Simulation summary

Within DFT (PBEsol), W$_3$TeO$_{12}$ (Pmm2) is found to have an atomic volume of 13.7 Å^3/atom.

Within rev-vdW-DF2, WVSeTe$_3$ (P3m1) (+2.4% biaxial strain in the (0001) plane) is found to have an atomic volume of 24.8 Å^3/atom.

Within DFT (PBEsol), Ta$_2$Se$_8$I (I422) (-1.6% biaxial strain in the (001) plane) is found to have an atomic volume of 25.5 Å^3/atom.

When ZrSiO4 (I41/amd) is measured, the volume is 10.94 Å³/atom (diffraction). zircon (ZrSiO$_4$) was studied in PET-OMAD-S (machine-learned potential), where its atomic volume equals 10.9 Å^3/atom.